Simulation summary

1. FeB-type HfSi [Pnma], (100) surface, 10.3 Å film: DFT-PBE average DOS within approximately ±0.2 eV of the Fermi level 0.510 states/eV per atom
2. AlGa2P2As [P3m1], Si_{P} defect (next to 3 Al and 1 Ga), site fraction 1/8: SCAN (remark: doubtful) net spin magnetic moment per cell 0.215 μ_B, maximum site-projected spin moment 0.027 μ_B
3. InScO3 [R3c]: DFT-PBEsol unit-cell parameter a 5.402 Å, unit-cell parameter c 14.42 Å, density 5.682 g/cm^3, average nearest-neighbor distance ⟨dNN⟩ 2.071 Å, Sc–neighbour distance averaged over the 6 closest atoms 2.123 Å
4. Nb (niobium) [Im-3m]: DFT-PBE average DOS within approximately ±0.4 eV of the Fermi level 1.403 states/eV per atom, Drude plasma energy ħω_p averaged over directions 9.090 eV, ρ × λ (directional average) 3.946 10⁻¹⁶ Ω m² [measured: plasma energy = 7.91 eV (from infrared Drude fit, optical), product of resistivity and mean free path = 3.72 10⁻¹⁶ Ω m² (the material constant of Mayadas et al.)]
5. CoNiCu2 [Pmmm]: DFT-PBEsol ν_VRH 0.337, longitudinal sound velocity vl (polycrystalline) 5.572 km s⁻¹, aggregate shear-wave velocity VS 2.763 km s⁻¹, elastic Debye temperature θD 416.8 K
6. TiZrHfGeO8 [I-4]: DFT (LDA) (remark: doubtful: it includes the strain energy of another functional's geometry) energy relative to the composition-weighted average of HfZrGe2O8 and HfZrTi2O8 in their I-4 forms -9.336 meV per atom
7. Pd2GeSi [P21]: PET-MAD-S 1.6 (machine-learned potential) lowest zone-centre optic mode frequency (negative when imaginary) 64.08 1/cm
8. CrTe, (10-10) film, about 10 Å thick: LDA (VWN) net magnetic moment μ 1.8 μB per atom
9. w-boron nitride, Va_{N}^0 defect, supercell of 48 atoms: DFT-r2SCAN (remark: doubtful) maximum site-projected spin moment 0.399 μ_B
10. Nb3Ta3As5P [Cm]: DFT-r2SCAN enthalpy of formation -0.8 eV/atom
11. AlGaInN3(100) [P2_1], 14.7 Å thick film: HSE06@PBE calculated minimum direct band gap 2.625 eV
12. In2CO [R3m], neutral O interstitial, 28-atom cell: vdW-DF-cx average DOS within approximately ±0.4 eV of the Fermi level 0.185 states/eV per atom
13. IrWO4 [P2_1/c]: DFT-PBE average DOS within approximately ±0.4 eV of the Fermi level 0.475 states/eV per atom
14. BaSrBiCl [P4/mmm], (110) surface, 6.6 Å film: PET-OMat-S (machine-learned potential) surface energy γ 0.2 J/m²
15. Bi2Au(111) [Fm-3m], 16.4 Å thick film: r2SCAN+D4 (remark: doubtful: it includes the strain energy of another functional's geometry) surface energy γ 0.6 J/m²
16. Sn3MgO4 [Pmm2]: SevenNet-l3i5+D3(BJ) (machine-learned potential) bulk elastic modulus 35 GPa
17. InAl5As6(010) [Cm], 18.3 Å thick film: DFT-PBE electron affinity χ 4.3 eV
18. AlGaN2 [Cm], neutral Ga vacancy, under -1% of biaxial strain in the (11-20) plane, 32-atom cell, from the pure elements: PET-OMat-S (machine-learned potential) defect formation energy 7.4 eV
19. rock-salt LaSb [Fm-3m]: DFT-PBE average DOS within approximately ±0.2 eV of the Fermi level 0.144 states/eV per atom, mean Fermi velocity ⟨vF⟩ 6.076 10⁵ m/s
20. ordered Cd0.25Mg0.75O [Amm2]: DFT (LDA) volume per atom 13 Å³ per atom
21. BiS2 (bismuth disulfide) [C2/m], (001) face, 22.0 Å thick film: DFT-r2SCAN electron affinity χ 3.8 eV
22. InGa2Al3Te6, sheet: DFT-r2SCAN (remark: doubtful) electron affinity χ 3.2 eV
23. Mn3VO8 [R-3m], 2D slab, layer number N = 1: PBE+D3(BJ) calculated VBM–CBM gap 0.0 eV
24. HfTi3 [Imm2], (100) surface, 6.0 Å film: DFT-PBEsol surface energy γ 2.0 J/m²